{"compound": "Li3SrTa4O12", "space_group": "Im-3", "method": "r²SCAN+rVV10", "energy of formation [eV/atom]": -3.03}
{"compound": "ordered Sn0.5Ge0.5B3", "space_group": "Imma", "method": "DFT-HSE06", "theoretical band gap [eV]": 0.90}
{"compound": "α-BeSO4", "experiment": "volume 11.59 Å³/atom (diffraction)", "method": "r²SCAN+rVV10", "volume [Å³/atom]": 11.3}
{"compound": "Li3Ti4O8", "space_group": "P-4m2", "method": "DFT-r2SCAN", "remark": "the magnetic order is undecided", "largest atomic moment [μB]": 0.31, "magnetisation [T]": 0.01, "size of the spin polarisation at Fermi level [%]": 1}
{"compound": "HfSnGeS4", "space_group": "Pnma", "system": "carriers: electrons", "method": "HSE06 with spin-orbit coupling where it matters, over all directions", "mean electron mass [m_e]": 0.68}
{"compound": "Gd3ScO", "space_group": "Pm-3m", "method": "DFT-r2SCAN", "bulk modulus [GPa]": 63}
{"compound": "La8Ti3W13O51", "space_group": "P3m1", "method": "DFT-r2SCAN", "resistivity times mean free path [10⁻¹⁶ Ω m²]": 35.3, "resistivity times mean free path, along the best axis [10⁻¹⁶ Ω m²]": 23.5, "spin polarisation of the current, negative for the minority spin [%]": 0.00}
{"compound": "MoSeS", "space_group": "P-3m1", "system": "(0001) surface", "method": "r²SCAN+D4", "ionization energy [eV]": 6.00}
{"compound": "NbGeAs3", "space_group": "R3m", "method": "DFT-HSE06", "volume [Å³/atom]": 22.1}
{"compound": "ordered Cs2Hg1.5Cd1.5Te3S", "space_group": "C2", "method": "DFT-r2SCAN", "net moment [μB/atom]": 0.00}
{"compound": "NiCuSi", "space_group": "P6_3/mmc", "system": "(11-20) surface, no spin", "method": "DFT-r2SCAN", "surface energy [J/m2]": 1.33}
{"compound": "GaSe", "space_group": "Pnnm", "system": "(110) surface", "method": "DFT-r2SCAN", "surface energy [J/m2]": 0.29}
{"compound": "TiNbN2", "space_group": "P6_3/mmc", "system": "(10-11) surface", "method": "DFT-PBEsol", "surface energy [J/m2]": 2.18}
{"compound": "Sr4PtAs2", "space_group": "I-42d", "method": "DFT-r2SCAN", "theoretical least direct gap [eV]": 1.32}
{"compound": "BaGe2O5", "space_group": "Cmce", "method": "DFT-HSE06", "theoretical band gap [eV]": 3.97}
{"compound": "NdTh4As5", "space_group": "I4/m", "method": "DFT-r2SCAN", "product of λ and the phonons' mean square energy in r2SCAN [meV²]": 71, "logarithmic mean energy of the phonons that couple in r2SCAN [meV]": 13.4}
{"compound": "BaPbV2O7", "space_group": "P2_1", "method": "r²SCAN+rVV10", "change of the mean refractive index with pressure [10⁻³ per GPa]": 14.85, "largest stress-optic coefficient [per TPa]": 11.2, "largest acousto-optic figure of merit for longitudinal sound [10⁻¹⁵ s³/kg]": 15.07, "largest Brillouin figure n⁷p²/ρv [10⁻⁹ m² s/kg]": 418}
{"compound": "Ta3V3C", "space_group": "I41/amd", "method": "r²SCAN, at 300 K with vibrations", "volume at 300 K with vibrations by r2SCAN [Å³ per atom]": 14.48}
{"compound": "high-pressure cubic PdF2", "experiment": "formation enthalpy -495 kJ/mol (cubic (fluorite-type))", "method": "DFT-r2SCAN", "energy of formation [eV/atom]": -1.41}
{"compound": "Ni3ZnN", "space_group": "Pm-3m", "method": "linear response in PBEsol", "electron-phonon coupling λ": 1.10}
{"compound": "WSi2As4", "space_group": "P-6m2", "method": "DFT-r2SCAN", "volume [Å³/atom]": 22.7}
{"compound": "CaLaCo2H6", "space_group": "Fm-3m", "system": "(331) surface", "method": "DFT-r2SCAN", "surface energy [J/m2]": 0.72}
{"compound": "CaAg2Si2", "space_group": "P4/nmm", "system": "(112) surface", "method": "DFT-r2SCAN", "surface energy [J/m2]": 0.74}
{"compound": "KScMo3O8", "space_group": "P6_3mc", "method": "r²SCAN+U", "net moment [μB/atom]": 0.00}
{"compound": "K3HoV2O8", "space_group": "P-3m1", "method": "DFT-r2SCAN", "remark": "4f moments left out", "net moment [μB/atom]": 0.00}
{"compound": "MgReB4", "space_group": "Pbam", "system": "no spin", "method": "r²SCAN+rVV10", "volume [Å³/atom]": 9.5}
{"compound": "Y2AsN", "space_group": "R-3m", "system": "(10-14) surface", "method": "DFT-r2SCAN", "surface energy [J/m2]": 0.68}
{"compound": "BiNbO4", "space_group": "P-1", "method": "DFT-r2SCAN", "net moment [μB/atom]": 0.00}
{"compound": "LiNbO3-type MgTiO3", "space_group": "R3c", "experiment": "MgTiO3 (hexagonal, R-3): density 3.85 g/cm³ (298 K)", "method": "DFT-r2SCAN", "density [g/cm³]": 3.92, "energy above competing phases [meV/atom]": 21, "cohesive energy [eV/atom]": 6.20}
{"compound": "Sc2SnS5", "space_group": "C2/m", "system": "(101) surface", "method": "DFT-r2SCAN", "surface energy [J/m2]": 0.37}
{"compound": "(S12)(CO2)", "space_group": "P-1", "method": "BSE on r²SCAN", "linear dichroism of the O K edge [Mb]": 9.28, "depth of the O K edge's first peak under the conduction band by the Bethe-Salpeter equation [eV]": 2.6}
{"compound": "NaNbO2", "space_group": "P63/mmc", "method": "G0W0 with spin-orbit coupling", "theoretical band gap [eV]": 2.32}